Relaxed structures from a DFT study of interstitial Si in MgAl2O4 (Fd-3m)

They can include metastable forms and reference structures, such as a clean host or a free molecule. Learned potentials proposed many of the starting structures, and made any amorphous part.

A periodic cell (Al24Mg12O48Si, charge +2), relaxed in r2SCAN with forces of up to 0.20 eV/Å left:
85
Lattice="-8.0847 -4.0424 4.0424 -4.0424 4.0424 8.0847 -4.0424 8.0847 -4.0424" pbc="T T T"
Al -4.046 6.081 -2.077
O -5.933 6.175 -1.888
O -9.956 3.992 -0.224
Al -8.043 4.107 -0.118
O -3.981 6.23 -0.129
O -5.949 7.984 -0.091
Al -2.059 2.048 0.005
Al -6.03 6.09 -0.012
O -3.948 1.944 0.128
O -6.163 4.189 0.146
O -7.936 5.998 0.117
Mg -11.259 4.989 0.85
Mg -7.113 1.046 1.03
Mg -7.06 9.155 0.992
O -3.946 0.111 1.91
O -10.229 1.785 1.871
O -2.161 1.942 1.918
O -6.075 6.008 1.888
Al -2.058 0.023 2.016
Al -4.078 2.004 2.048
O -7.933 4.324 2.003
Al -7.91 6.26 2.007
O -8.21 -0.12 2.118
O -5.99 2.146 2.142
O -12.322 3.972 2.125
Al -6.055 4.049 2.066
O -8.201 8.054 2.102
O -4.214 3.884 2.192
O -9.903 6.071 2.165
Si -9.562 4.244 2.381
Mg -5.061 -1.007 3.026
Mg -4.983 7.143 3.013
Mg -9.807 2.172 3.739
O -8.255 -1.869 3.917
O -10.021 0.025 3.943
O -4.185 2.132 3.95
O -8.157 6.275 3.917
O -9.984 8.048 3.885
Al -8.051 -0.013 4.037
Al -6.094 2.049 4.031
O -5.974 3.956 3.954
Al -12.183 4.121 4.018
Al -8.059 8.165 4.022
Al -4.071 4.04 4.069
O -10.035 4.241 4.12
O -11.95 5.986 4.125
Al -10.064 6.233 4.133
O -6.165 8.219 4.081
O -7.958 10.066 4.121
O -6.166 0.099 4.165
O -7.969 1.896 4.162
Mg -7.105 5.077 5.039
Mg -11.103 9.17 5.013
Mg -11.258 0.915 5.209
O -6.182 1.95 5.946
O -11.947 4.196 5.892
O -3.929 4.183 5.948
O -8.009 8.209 5.913
O -7.947 0.104 5.958
Al -6.057 0.089 6.042
O -9.995 2.175 6.02
O -10.191 6.007 5.963
Al -12.109 6.11 6.047
Al -6.081 8.039 5.989
Al -8.059 2.043 6.067
Al -10.067 4.112 6.111
O -13.995 6.202 6.134
O -12.191 8.016 6.105
O -8.195 3.966 6.192
O -5.988 6.193 6.18
Mg -5.072 3.075 7.043
Mg -9.085 -0.998 7.062
Mg -9.084 7.118 7.094
O -8.231 2.152 7.944
O -10.025 3.949 7.966
O -12.213 6.245 7.959
Al -10.119 2.046 8.084
Al -8.094 4.07 8.086
Al -14.116 6.099 8.064
O -10.228 0.135 8.151
O -12.015 1.922 8.163
O -6.188 4.169 8.197
Al -10.089 0.029 10.041
O -10.22 1.935 9.973
Al -12.137 2.043 10.08

A periodic cell (Al24Mg12O48Si, charge +4), relaxed in r2SCAN with forces of up to 0.21 eV/Å left:
85
Lattice="-8.0847 -4.0424 4.0424 -4.0424 4.0424 8.0847 -4.0424 8.0847 -4.0424" pbc="T T T"
Al -4.012 6.102 -1.999
Al -6.005 8.121 -2.002
O -6.043 6.211 -1.891
O -9.955 3.965 -0.078
O -4.146 6.217 -0.101
O -5.976 8.025 -0.09
Al -2.057 2.022 0.025
Al -8.078 3.952 0.031
Al -5.992 6.107 0.024
O -8.048 6.3 0.023
O -6.217 4.239 0.111
O -3.997 1.85 0.177
Mg -11.095 5.088 1.004
Mg -7.053 0.961 1.057
Mg -6.799 9.293 1.109
O -8.217 8.022 1.673
O -10.212 1.921 1.925
O -7.988 4.219 1.878
O -6.198 5.999 1.889
O -2.208 1.887 1.951
Al -4.09 2.05 2.021
Al -6.077 4.074 2.027
Al -8.085 6.073 2.03
Mg -4.391 -1.905 2.133
Al -10.112 0.011 2.067
O -12.234 3.957 2.14
O -9.966 6.201 2.122
O -8.229 -0.112 2.162
O -5.982 2.166 2.157
O -4.164 3.912 2.201
O -4.043 0.026 2.266
Mg -9.092 3.047 3.019
Mg -5.064 7.127 3.022
O -9.839 7.972 3.828
Si -4.475 -0.086 3.95
O -4.228 1.735 3.95
O -8.122 6.251 3.877
O -8.242 -1.922 3.962
O -10.049 -0.122 3.972
Al -8.163 -0.029 4.037
Al -6.173 2.092 4.05
O -5.937 3.925 3.959
Al -12.081 4.087 4.045
Al -10.063 6.057 4.019
O -6.121 0.063 4.112
O -8 1.874 4.139
Al -4.083 4.19 4.067
O -6.19 8.23 4.147
O -10.185 4.182 4.15
O -11.992 6.021 4.165
Al -8.031 8.104 4.19
O -7.984 10.001 4.155
Mg -10.889 8.973 4.941
Mg -7.077 5.082 5.05
Mg -11.138 1.022 5.08
O -7.979 0.099 5.945
O -3.984 4.124 5.949
O -12.004 4.191 5.944
O -10.171 6.006 5.932
O -6.218 1.894 5.952
Al -8.121 2.001 6.042
O -7.998 8.227 6.017
Al -6.132 -0.002 6.079
O -8.189 3.899 6.141
Al -10.109 4.054 6.053
Al -12.051 6.096 6.082
O -9.991 2.119 6.203
O -5.996 6.178 6.208
O -12.195 8.171 6.204
O -13.914 6.285 6.262
Mg -9.127 -1.004 7.06
Mg -5.107 3.04 7.099
Mg -9.107 7.088 7.142
O -9.979 3.927 7.968
Al -8.111 4.053 7.964
O -12.168 6.174 7.99
Al -10.184 2.027 8.068
O -8.199 2.124 8.133
Al -14.118 6.093 8.137
O -10.289 0.065 8.205
O -12.064 1.967 8.201
O -6.27 4.129 8.267
O -10.284 1.889 9.977
Al -10.175 0.018 10.14
Al -12.159 2.04 10.144

A periodic cell (Al24Mg12O48Si, atomic moments summing to 1.1 μB), relaxed in r2SCAN with forces of up to 0.21 eV/Å left:
85
Lattice="-8.0847 -4.0424 4.0424 -4.0424 4.0424 8.0847 -4.0424 8.0847 -4.0424" pbc="T T T"
Al -4.034 6.065 -1.96
O -5.941 6.181 -1.884
Al -6.038 8.093 -1.941
O -9.938 3.887 -0.11
O -4.132 6.176 -0.064
O -5.92 7.983 -0.056
Al -2.022 2.1 0.012
Al -8.004 4.037 0.031
Al -6.019 6.071 0.023
O -3.871 1.903 0.146
O -6.062 4.185 0.09
O -7.901 5.943 0.17
Mg -11.821 4.309 0.298
Mg -7.049 9.095 1.043
Mg -7.026 1.077 1.072
Si -10.687 6.087 1.446
O -10.222 1.947 1.902
O -2.094 1.925 1.942
O -7.741 4.057 1.889
O -6.085 5.973 1.949
Al -10.121 0.045 2.003
O -3.879 0.105 1.966
Al -5.926 4.063 1.992
O -8.226 -0.047 2.086
Al -3.972 2.032 2.077
O -5.839 2.188 2.105
Al -7.946 5.995 2.096
O -8.239 7.958 2.121
O -12.233 3.887 2.184
O -4.051 3.957 2.166
O -9.636 5.343 2.489
Mg -9.185 3.278 2.937
Mg -5.024 7.084 3.114
Mg -5.075 -1.011 3.165
O -8.248 -1.817 3.877
O -10.039 -0.045 3.897
O -10.002 7.959 3.885
Al -8.142 0.177 3.982
O -6.249 0.318 3.991
Al -6.106 2.131 3.964
O -4.123 2.167 3.992
O -5.874 3.988 3.956
O -8.094 6.241 4.031
Al -8.092 8.109 4.031
O -8.044 2.093 4.079
Al -12.092 4.038 4.121
Al -3.971 4.051 4.071
O -6.197 8.246 4.135
O -7.99 10.125 4.134
O -11.954 5.943 4.225
Al -10.028 5.996 4.179
O -10.234 4.057 4.382
Mg -11.052 1.078 5.099
Mg -7.036 5.049 5.088
Mg -11.081 9.095 5.074
O -8.139 0.317 5.872
O -6.257 1.972 5.868
O -7.988 8.246 5.926
Al -6.126 0.163 5.994
Al -8.159 2.13 6.02
O -10.175 5.973 6.04
O -12.033 4.185 6.063
O -3.9 4.18 6.115
Al -12.101 6.071 6.106
Al -14.066 8.094 6.086
Al -10.131 4.062 6.197
O -14.008 6.182 6.183
O -5.957 6.22 6.165
O -12.18 7.983 6.202
O -10.019 2.188 6.288
O -8.169 3.986 6.25
Mg -8.959 -1.012 7.048
Mg -5.176 2.956 6.952
Mg -9.009 7.084 7.101
O -8.134 2.166 8.002
O -12.186 6.175 7.992
O -9.96 3.956 8.073
Al -14.083 6.064 8.09
O -10.158 0.104 8.246
Al -10.048 2.031 8.154
Al -8.056 4.052 8.153
O -6.014 4.182 8.227
O -11.98 1.903 8.253
O -10.181 1.926 10.033
Al -12.111 2.099 10.103

A periodic cell (Al24Mg12O48Si, charge -2), relaxed in r2SCAN with forces of up to 0.52 eV/Å left:
85
Lattice="-8.0847 -4.0424 4.0424 -4.0424 4.0424 8.0847 -4.0424 8.0847 -4.0424" pbc="T T T"
Al -4.06 6.028 -1.9
Al -6.088 8.045 -1.932
O -5.973 6.151 -1.83
O -9.954 3.848 -0.161
Al -2.006 1.989 -0.038
O -4.134 6.161 0
O -5.978 7.971 -0.015
O -3.851 1.864 0.106
Al -8.05 4.054 0.07
O -6.094 4.229 0.097
O -7.904 5.955 0.125
Al -6.057 6.088 0.053
Mg -11.667 4.409 0.567
Mg -7.104 9.09 1.067
Mg -6.982 0.966 1.262
O -8.333 -0.251 1.927
O -3.898 0.068 1.935
O -2.086 1.867 1.911
O -5.775 2.344 1.918
O -7.781 4.103 1.935
Si -10.363 5.82 1.939
O -10.229 1.909 1.967
Al -3.971 2.031 2.008
Al -5.924 4.122 1.976
O -6.129 6.002 1.982
O -3.997 3.974 2.137
Al -8.032 6.031 2.114
O -12.347 3.806 2.267
O -8.21 8.022 2.266
Al -10.155 8.147 2.257
Mg -9.178 3.235 2.95
Mg -5.158 -0.984 3.159
O -6.437 0.506 3.189
Mg -5.025 7.076 3.164
O -8.26 -2.015 3.791
O -9.934 -0.154 3.913
Al -6.14 2.114 3.858
O -4.141 2.102 3.903
O -5.857 3.967 3.912
Al -7.917 -0.161 4.009
Al -3.947 3.986 4.019
O -8.026 2.178 4.138
Al -12.139 4.05 4.149
O -8.175 6.234 4.083
O -9.963 8.139 4.118
Al -8.077 8.111 4.128
Al -10.13 6.151 4.22
O -6.225 8.215 4.182
O -7.971 10.124 4.228
O -10.244 4.182 4.282
O -12.103 5.924 4.395
O -6.163 -0.943 4.843
Mg -10.975 1.02 5.048
Mg -7.093 4.974 5.025
Mg -11.188 9.147 5.194
O -6.174 1.845 5.814
O -8.061 0.243 5.888
Al -8.125 2.072 5.973
O -3.906 4.068 5.976
O -7.97 8.211 6.03
O -11.997 4.12 6.091
O -10.205 5.958 6.083
O -6.022 6.093 6.139
Al -14.087 8.023 6.062
Al -6.069 8.051 6.083
O -9.989 2.168 6.227
O -8.171 3.945 6.243
Al -10.109 4.05 6.167
Al -12.13 6.016 6.214
O -14.038 6.104 6.248
O -12.201 7.924 6.249
Mg -8.88 -1.135 7.013
Mg -5.128 2.905 6.975
Mg -9.061 7.059 7.167
O -8.144 2.117 7.97
Al -10.053 1.98 8.114
O -9.96 3.915 8.06
Al -8.06 4.008 8.131
Al -14.103 6.039 8.147
O -12.195 6.131 8.092
O -10.121 0.028 8.2
O -11.961 1.821 8.185
O -6.069 4.087 8.218
O -10.179 1.842 9.993
Al -12.159 1.964 10.035

A periodic cell (Al24Mg12O48Si, charge -1, atomic moments summing to 0.5 μB), relaxed in r2SCAN with forces of up to 0.32 eV/Å left:
85
Lattice="-8.0847 -4.0424 4.0424 -4.0424 4.0424 8.0847 -4.0424 8.0847 -4.0424" pbc="T T T"
Al -3.999 6.082 -1.989
Al -6.054 8.063 -1.961
O -5.88 6.17 -1.911
O -9.862 3.784 -0.212
O -4.08 6.182 -0.084
O -5.937 7.931 -0.065
Al -2.05 2.054 -0.01
Al -7.953 3.993 -0.019
O -7.764 5.866 -0.019
Al -5.96 6.028 -0.019
O -3.9 1.876 0.137
O -5.998 4.125 0.101
Mg -11.686 4.445 0.348
Mg -7.043 9.074 1.015
Mg -7.014 1.023 1.071
Si -10.041 5.663 1.448
O -10.185 1.919 1.892
O -2.11 1.894 1.936
O -7.732 4.016 1.86
O -6.073 5.946 1.933
O -3.909 0.061 1.967
Al -5.929 4.008 1.995
O -8.206 -0.093 2.099
Al -3.979 1.986 2.076
O -5.846 2.113 2.142
Al -7.908 6.034 2.063
O -12.269 3.918 2.172
O -4.063 3.917 2.163
O -8.235 8.051 2.158
O -10.908 6.616 2.548
Mg -9.153 3.233 2.908
Mg -5.008 7.061 3.093
Mg -5.11 -1.105 3.216
O -8.325 -1.856 3.865
O -10.061 -0.082 3.882
O -5.888 3.952 3.945
Al -8.145 0.072 4.016
Al -6.102 2.066 4.005
O -4.133 2.135 3.987
O -8.21 6.232 3.969
Al -8.093 8.142 4.046
O -9.935 8.158 4.023
O -6.248 0.211 4.145
O -8.025 2.051 4.058
Al -3.979 4.018 4.068
Al -12.118 4.054 4.087
Al -10.162 6.142 4.143
O -6.184 8.201 4.133
O -10.224 4.212 4.216
O -7.928 10.141 4.163
O -12.145 5.887 4.346
Mg -7.083 5.049 5.022
Mg -11.056 1.029 5.09
Mg -11.129 9.162 5.128
O -8.183 0.326 5.852
O -6.266 1.971 5.899
O -7.95 8.238 5.935
Al -8.163 2.115 5.993
O -11.987 4.113 6.038
O -10.196 5.973 6.007
Al -14.05 8.037 6.036
Al -6.152 0.135 6.105
Al -10.115 4.079 6.114
O -3.894 4.148 6.085
Al -12.13 6.013 6.126
O -5.991 6.192 6.122
O -10.028 2.206 6.215
O -8.193 3.982 6.201
O -14.025 6.11 6.19
O -12.161 7.922 6.161
Mg -8.893 -1.073 7.014
Mg -5.136 2.927 6.998
Mg -8.995 7.056 7.051
O -8.172 2.155 7.974
O -9.966 3.94 8.026
O -12.157 6.109 7.983
Al -10.068 2.015 8.112
Al -8.072 4.028 8.133
Al -14.076 6.026 8.076
O -10.163 0.073 8.201
O -11.989 1.873 8.232
O -6.083 4.144 8.206
O -10.184 1.891 9.994
Al -12.123 2.052 10.103
Al -14.151 4.061 10.088

A periodic cell (Al24Mg12O48Si, charge +1, atomic moments summing to 0.5 μB), relaxed in r2SCAN with forces of up to 0.24 eV/Å left:
85
Lattice="-8.0847 -4.0424 4.0424 -4.0424 4.0424 8.0847 -4.0424 8.0847 -4.0424" pbc="T T T"
Al -4.005 6.068 -1.976
O -5.875 6.181 -1.904
Al -6.045 8.078 -1.945
O -4.067 6.193 -0.085
O -5.907 7.97 -0.058
Al -2.039 2.067 -0.007
Al -7.872 4.023 0.027
O -7.731 5.92 0.007
Al -5.92 6.051 0.002
O -3.882 1.873 0.128
O -10.006 4.015 0.082
O -5.998 4.129 0.13
Mg -12 4.315 0.277
Mg -7.028 1.034 1.057
Si -9.972 5.632 1.121
Mg -7.021 9.095 1.068
O -3.875 0.08 1.93
O -10.202 1.91 1.914
O -2.097 1.893 1.924
O -7.764 4.074 1.915
O -6.044 5.951 1.942
Al -5.92 4.015 2.036
Al -7.87 6.038 2.019
O -8.208 -0.092 2.102
Al -3.974 1.997 2.067
O -5.855 2.112 2.149
O -8.264 7.962 2.118
O -12.208 3.937 2.158
O -4.056 3.909 2.171
O -10.811 6.351 2.35
Mg -9.107 3.13 2.984
Mg -5.02 -1.015 3.1
Mg -4.987 7.079 3.101
O -8.246 -1.882 3.908
O -10.033 -0.094 3.896
O -8.262 6.179 3.875
Al -8.127 0.058 4.019
Al -6.078 2.032 4.013
O -4.119 2.123 4.001
O -5.883 3.935 3.966
O -10.012 8.056 3.953
Al -8.12 8.1 4.027
O -6.225 0.153 4.141
O -8.005 1.984 4.084
Al -3.978 4.02 4.067
Al -12.102 4.077 4.085
Al -10.196 6.118 4.12
O -6.207 8.215 4.12
O -10.218 4.217 4.179
O -7.965 10.145 4.152
O -12.113 5.96 4.336
Mg -7.09 5.064 5.007
Mg -11.061 1.021 5.091
Mg -11.125 9.142 5.125
O -8.121 0.254 5.897
O -6.272 1.906 5.885
O -7.973 8.218 5.91
Al -8.153 2.084 6.013
O -11.994 4.163 6.032
O -10.208 5.993 6.005
Al -6.071 8.086 6.047
Al -6.201 0.075 6.085
Al -10.105 4.086 6.107
O -3.889 4.164 6.126
Al -12.134 6.059 6.148
O -5.972 6.185 6.138
Al -14.083 8.116 6.055
O -10.017 2.197 6.204
O -8.181 3.972 6.187
O -14.05 6.235 6.283
O -12.221 7.99 6.261
Mg -5.169 2.895 6.919
Mg -8.969 -1.058 7.039
Mg -8.996 7.05 7.068
O -8.163 2.156 7.976
O -9.97 3.952 8.015
O -12.217 6.197 8.033
Al -10.07 2.032 8.104
Al -8.068 4.036 8.108
Al -14.113 6.057 8.139
O -10.168 0.089 8.226
O -11.984 1.874 8.24
O -6.022 4.144 8.195
O -10.179 1.92 10.005
Al -12.115 2.069 10.102

A periodic cell (Al24Mg12O48Si, charge +3, atomic moments summing to 0.7 μB), relaxed in r2SCAN with forces of up to 0.25 eV/Å left:
85
Lattice="-8.0847 -4.0424 4.0424 -4.0424 4.0424 8.0847 -4.0424 8.0847 -4.0424" pbc="T T T"
Al -3.991 6.083 -2.027
Al -5.977 8.137 -1.995
O -6.078 6.225 -1.888
O -9.971 3.938 -0.11
O -4.133 6.192 -0.137
O -5.893 8.021 -0.1
Al -2.05 2.036 0.028
Al -8.096 3.955 0.016
Al -5.975 6.111 0.019
O -8.1 6.231 0.017
O -6.236 4.245 0.083
O -3.991 1.88 0.179
Mg -7.057 0.978 1.048
Mg -11.081 5.08 0.99
Mg -6.966 9.223 1.063
O -10.194 1.919 1.912
O -8.003 4.219 1.859
O -6.218 6.008 1.867
Al -10.113 0.007 2.043
O -2.205 1.904 1.955
Al -4.087 2.138 2.033
Al -6.092 4.097 2.015
Mg -4.378 -1.95 2.078
O -5.986 2.185 2.149
O -12.212 3.94 2.116
O -4.197 3.997 2.125
Al -8.089 6.076 2.094
O -9.97 6.183 2.127
O -8.181 7.997 2.097
Al -10.128 8.084 2.084
O -8.211 -0.108 2.165
O -4.089 0.037 2.168
Mg -9.071 3.04 3.021
Mg -5.069 7.098 3.023
Si -4.49 -0.217 3.821
O -4.204 2.186 3.949
O -6.001 3.996 3.926
O -8.157 6.177 3.94
O -9.9 7.912 3.889
O -8.228 -1.906 3.972
O -10.034 -0.108 3.966
Al -8.148 -0.014 4.043
Al -12.074 4.068 4.042
Al -10.068 6.036 4.045
O -6.074 0.092 4.142
Al -6.125 2.152 4.064
Al -4.09 4.102 4.056
Al -8.034 8.086 4.063
O -7.966 1.883 4.154
O -10.182 4.153 4.159
O -11.986 5.989 4.161
O -6.169 8.213 4.158
O -7.987 10.006 4.157
Mg -10.876 8.964 4.961
Mg -11.117 1.047 5.061
Mg -7.083 5.081 5.095
O -11.996 4.152 5.95
O -7.952 0.1 5.951
O -6.195 1.906 5.974
O -3.985 4.153 5.97
O -10.193 5.974 5.96
O -7.998 8.221 5.968
Al -8.097 2.003 6.068
Al -10.105 4.042 6.068
Al -12.087 6.056 6.064
O -9.971 2.116 6.202
O -8.183 3.899 6.183
O -13.964 6.228 6.202
O -5.986 6.184 6.222
O -12.214 8.145 6.184
Mg -9.109 -1.004 7.079
Mg -5.093 3.059 7.113
Mg -9.104 7.099 7.117
O -9.988 3.916 7.981
Al -8.119 4.067 8.018
O -12.192 6.167 7.965
Al -10.198 2.014 8.063
O -8.181 2.119 8.132
Al -14.13 6.07 8.105
O -10.261 0.102 8.196
O -12.067 1.932 8.201
O -6.259 4.147 8.277
O -10.276 1.889 9.984
Al -10.188 -0.012 10.113
Al -12.152 2.036 10.138

A periodic cell (Al24Mg12O48Si, charge +4), relaxed in r2SCAN with forces of up to 0.21 eV/Å left:
85
Lattice="-8.0847 -4.0424 4.0424 -4.0424 4.0424 8.0847 -4.0424 8.0847 -4.0424" pbc="T T T"
Al -4.047 6.089 -1.977
Al -6.006 8.084 -2.013
O -5.992 6.225 -1.82
Al -1.936 2.014 -0.076
O -10.017 3.906 -0.082
O -4.26 6.276 -0.07
Al -6.07 5.953 0.04
O -5.977 8.326 -0.025
Al -8.099 4.017 0.054
O -6.175 4.112 0.149
O -3.821 1.928 0.172
O -7.939 6.118 0.174
Mg -7.857 8.323 0.498
Mg -7.054 1.058 1.046
Mg -11.108 5.073 1.094
O -7.956 4.16 1.932
O -6.14 5.932 1.941
O -3.876 0.137 2.004
O -10.205 1.923 2.029
Al -4.016 2.035 2.023
Al -10.066 0.033 2.066
Al -6.034 4.042 2.058
Al -8.064 6.041 2.148
O -8.134 -0.099 2.177
O -2.053 1.955 2.247
O -5.864 2.138 2.194
O -12.238 3.95 2.195
O -4.016 3.931 2.157
O -9.975 6.165 2.219
Al -10.078 8.08 2.161
O -8.19 7.939 2.276
Mg -5.094 -1.127 2.89
Mg -9.066 3.07 3.09
Mg -5.059 7.115 3.051
O -8.116 -1.896 3.934
Al -7.946 0.008 4.041
O -3.846 2.112 3.984
O -5.867 3.91 3.958
O -8.155 6.157 4.03
O -9.975 7.974 4.033
O -9.923 -0.132 4.136
Al -6.068 2.054 4.086
Al -12.093 4.067 4.09
Al -4.024 4.072 4.079
Al -10.04 6.099 4.093
Al -8.048 8.09 4.127
O -5.933 0.141 4.169
O -7.906 1.919 4.156
O -10.23 4.196 4.188
O -12.263 5.983 4.206
Si -14.025 6.076 4.166
O -6.143 8.221 4.223
O -7.949 10.006 4.234
Mg -11.229 1.137 4.951
Mg -7.006 5.043 5.089
Mg -11.121 9.089 5.1
O -7.834 0.149 5.925
O -3.894 4.171 5.949
O -14.021 6.178 5.937
O -6.091 1.942 5.972
O -11.966 4.155 5.994
O -10.228 5.989 5.965
Al -7.971 2.063 6.083
Al -10.074 4.099 6.081
Al -12.083 6.073 6.148
Al -14.134 8.079 6.129
O -7.934 8.225 6.063
O -9.929 1.973 6.21
O -8.176 3.939 6.19
O -5.901 6.214 6.182
Mg -9.627 -0.206 6.281
O -12.238 7.999 6.258
Mg -4.962 3.032 7.105
Mg -9.057 7.051 7.103
O -8.164 2.166 8.007
O -9.951 3.988 7.986
O -12.285 6.157 8.002
Al -10.069 2.148 8.083
Al -8.024 4.063 8.107
O -10.142 -0.21 8.177
O -11.935 1.897 8.159
Al -14.16 6.052 8.206
O -6.101 4.207 8.254
O -10.192 1.838 9.901
Al -12.094 2.025 10.093

A periodic cell (Al24Mg12O48Si, charge +1, atomic moments summing to 0.5 μB), relaxed in r2SCAN with forces of up to 0.22 eV/Å left:
85
Lattice="-8.0847 -4.0424 4.0424 -4.0424 4.0424 8.0847 -4.0424 8.0847 -4.0424" pbc="T T T"
Al -4.066 6.003 -2.022
Al -6.008 8.084 -2.028
O -5.925 6.185 -1.894
Al -2.021 1.976 -0.09
O -4.132 6.185 -0.098
O -5.912 7.984 -0.106
Al -8.023 4.023 0.019
Al -6.027 6.08 0.018
O -3.851 1.872 0.08
O -9.962 3.93 0.075
O -6.138 4.171 0.161
O -7.952 5.921 0.181
Mg -11.243 5.191 0.863
Mg -7.017 1.058 1.083
Mg -6.995 9.098 1.055
O -3.843 0.118 1.938
O -10.269 1.885 1.893
O -1.999 1.885 1.879
O -6.139 5.959 1.933
Al -3.853 2.057 1.976
O -5.661 2.22 1.993
Al -5.754 4.108 2.003
O -8.22 -0.128 2.097
O -12.094 3.936 2.139
O -3.897 4.004 2.101
O -8.008 4.09 2.088
O -10.004 6.056 2.125
Al -8.045 6.094 2.059
O -8.227 7.977 2.089
Mg -9.998 3.77 2.322
Mg -4.991 -0.974 3.067
Si -7.905 2.503 3.102
Mg -4.991 7.058 3.082
O -8.242 -1.873 3.844
O -10.081 -0.228 3.854
O -3.981 2.162 3.927
O -5.708 4.047 3.889
O -8.199 6.19 3.926
O -10.021 7.978 3.885
Al -8.185 -0.031 4.021
Al -5.81 2.085 4.004
Al -3.866 4.101 4.03
Al -8.1 8.088 4.03
O -6.213 0.167 4.111
Al -12.131 4.058 4.127
Al -10.112 6.093 4.098
O -6.19 8.18 4.121
O -7.995 9.982 4.13
O -10.232 4.196 4.19
O -12.023 5.978 4.2
O -8.787 1.816 4.322
Mg -10.869 1.144 4.958
Mg -7.054 4.988 4.976
Mg -11.094 9.094 5.074
O -7.975 0.097 5.928
O -6.217 1.948 5.86
O -8.01 8.172 5.924
Al -6.092 0.023 6.028
O -12.013 4.182 6.005
O -3.858 4.158 5.988
O -10.202 5.987 5.991
Al -6.085 8.036 6.029
Al -8.152 2.037 6.11
Al -10.087 4.067 6.123
Al -12.103 6.083 6.108
O -5.948 6.119 6.086
Al -14.105 8.113 6.106
O -8.179 3.932 6.173
O -14.016 6.215 6.228
O -12.213 8.007 6.241
O -10.04 2.197 6.346
Mg -5.047 3.015 7.021
Mg -9.076 -0.993 7.099
Mg -9.046 7.058 7.128
O -8.141 2.149 8.006
O -12.21 6.185 7.999
O -9.931 3.992 8.052
Al -8.038 4.046 8.104
Al -14.14 6.021 8.09
O -11.928 1.943 8.238
Al -10.052 2.086 8.173
O -6.105 4.125 8.191
O -10.104 0.153 8.263
O -10.171 1.928 10.078
Al -12.124 2.027 10.071

A periodic cell (Al24Mg12O48Si, charge +1, atomic moments summing to 0.6 μB), relaxed in r2SCAN with forces of up to 0.13 eV/Å left:
85
Lattice="-8.0847 -4.0424 4.0424 -4.0424 4.0424 8.0847 -4.0424 8.0847 -4.0424" pbc="T T T"
Al -4.095 6.129 -2.171
O -5.987 6.221 -1.941
O -4.249 6.319 -0.208
O -10.03 3.932 -0.143
O -5.977 8.042 -0.124
Al -2.018 2.015 -0.049
Al -8.158 4.053 -0.005
Al -6.212 6.124 -0.047
O -3.925 1.887 0.126
O -6.317 4.173 0.091
O -8.064 5.986 0.099
Si -3.74 4.808 0.293
Mg -7.092 1.047 0.982
Mg -11.114 5.069 0.974
Mg -7.114 9.108 1.022
O -3.915 0.15 1.943
O -10.269 1.919 1.878
O -2.133 2.069 1.917
O -8.051 4.166 1.918
O -6.21 5.961 1.865
Al -2.024 0.054 2.024
Al -4.099 2.015 2.034
Al -6.154 4.046 2.024
Al -8.138 6.066 2.009
O -8.19 -0.096 2.083
O -5.997 2.141 2.137
O -12.257 4.001 2.11
O -10.051 6.184 2.144
O -8.235 7.973 2.102
O -4.204 3.905 2.231
Mg -5.092 -0.972 3.005
Mg -9.14 2.999 3.045
Mg -5.043 7.04 2.993
O -8.184 -1.908 3.891
O -9.915 -0.129 3.889
O -6.009 3.943 3.946
O -8.203 6.187 3.899
O -10.028 7.974 3.915
Al -8.056 0.008 3.981
O -4.203 2.129 3.957
Al -8.097 8.096 3.973
Al -6.098 2.033 4.05
Al -4.111 4.048 4.082
Al -12.106 4.084 4.066
Al -10.066 6.057 4.079
O -6.171 8.209 4.081
O -7.992 10.028 4.066
O -6.209 0.108 4.168
O -7.985 1.909 4.164
O -10.198 4.147 4.176
O -11.935 5.91 4.24
Mg -7.112 5.088 5.041
Mg -11.117 9.093 5.057
O -7.996 8.214 5.812
Mg -10.243 0.332 5.94
O -3.924 4.152 5.929
O -8.115 0.113 5.971
O -6.202 1.895 5.967
O -12.001 4.148 5.976
O -10.181 5.96 5.997
Al -6.067 8.087 5.975
Al -6.098 -0.006 6.07
Al -8.055 2.095 6.09
Al -10.091 4.05 6.085
Al -12.097 6.057 6.109
O -14.031 6.185 6.124
O -5.959 6.184 6.138
O -12.261 7.976 6.148
O -8.163 3.969 6.198
O -9.921 2.192 6.258
Mg -5.09 3.069 7.04
Mg -9.077 7.131 7.098
Mg -8.953 -1.174 7.226
O -8.162 2.173 8.017
O -9.98 3.969 8.016
Al -14.166 6.067 8.034
O -12.275 6.187 7.973
O -10.204 0.113 8.068
Al -10.089 2.095 8.124
Al -8.076 4.066 8.101
O -12.014 1.911 8.195
O -6.15 4.193 8.218
O -10.212 1.899 9.979
Al -10.106 -0.005 10.08
Al -12.13 2.034 10.081
